Simulation summary

orthorhombic Ba2 O9 Sr1 Zr3 in Cmmm, No. 65
functional: RPBE
remark: doubtful: it includes the strain energy of another functional's geometry
energy of formation: -3.1 eV per atom

orthorhombic Br4 Cs1 K1 Pd1 in Pmmm, No. 47, +6.75% shear strain between [100] and [010]
functional: DFT-PBE
calculated band gap: 1.3 eV

orthorhombic Pt1 Si1 W1 in Pnma, No. 62
functional: PET-OMAD-S (machine-learned potential)
remark: without LO-TO splitting
top optical phonon: 421 cm⁻¹

hexagonal Na3Sb in P63/mmc, No. 194
functional: DFT-PBEsol
volume: 29 Å³ per atom
measured: volume = 29.48 Å³/atom (diffraction)

monoclinic C1 Eu1 Na2 P2 in P21/c, No. 14
functional: PBE+U
lattice constant a: 6.762 Å
lattice constant b: 10.26 Å
lattice constant c: 8.663 Å
β of the conventional cell: 107.1 °

monoclinic Mo1 Nb2 S8 W1 in Cm, No. 8, -1.5% uniaxial strain along [001]
functional: PBE+D3(BJ)
lattice constant a: 24.46 Å
lattice constant b: 3.243 Å
lattice constant c: 5.518 Å
density: 5.620 g/cm³
mean distance to the nearest neighbour: 2.412 Å
shortest distance from S to its first shell of neighbours: 2.397 Å

monoclinic Ge1 O7 Si1 Y2 in Cm, No. 8, -2% uniaxial strain along [010]
functional: DFT-r2SCAN
calculated smallest direct gap: 5.133 eV

trigonal Al2 Ga1 In3 P6 in P3m1, No. 156, +2.25% shear strain between [11-20] and [0001]
functional: DFT (LDA)
hole mass (harmonic mean over directions): 0.238 m_e
energy relative to the unstrained cell: 1.257 meV/atom
shear stress: 0.800 GPa

tetragonal Co1 Fe2 Pt1 in P4/mmm, No. 123, on the lattice of RuFe2Pt
functional: DFT-PBE
density of states within about 0.4 eV of the Fermi level: 1.040 states/eV per atom
largest spin moment on one atom: 2.859 μB

tetragonal Ag1 Mn3 N1 in P-4m2, No. 115
functional: DFT (LDA)
remark: doubtful: it includes the strain energy of another functional's geometry
energy of formation: -0.3 eV per atom

hexagonal Fe1 Sb1 in P63/mmc, No. 194
functional: DFT-r2SCAN
remark: doubtful: the average over energy may be far from the value at the Fermi level itself, and can even change the other way
density of states within about 0.4 eV of the Fermi level: 1.214 states/eV per atom

tetragonal Fe3 Mn1 Ni1 Pt1 in P4mm, No. 99, -1.5% biaxial strain in the (001) plane
functional: PET-OMat-S (machine-learned potential)
volume: 11 Å³ per atom

orthorhombic Ba1 O6 Pb1 Zr2 in Pmm2, No. 25, -0.5% uniaxial strain along [001]
functional: DFT-PBEsol
longest distance from Zr to its first shell of neighbours: 2.171 Å
mean transverse strain: 0.130 %

ReMoS2Se2 in P3m1
functional: PBE+D3(BJ)
volume: 18 Å³ per atom

Sc2Ni2N3Cl3 in P-6m2
functional: DFT-PBE
energy of formation: -0.6 eV per atom

cubic C7 Si1 in P-43m, No. 215, -1% biaxial strain in the (001) plane
functional: non-SCC DFTB+LJ (tight binding)
volume: 7 Å³ per atom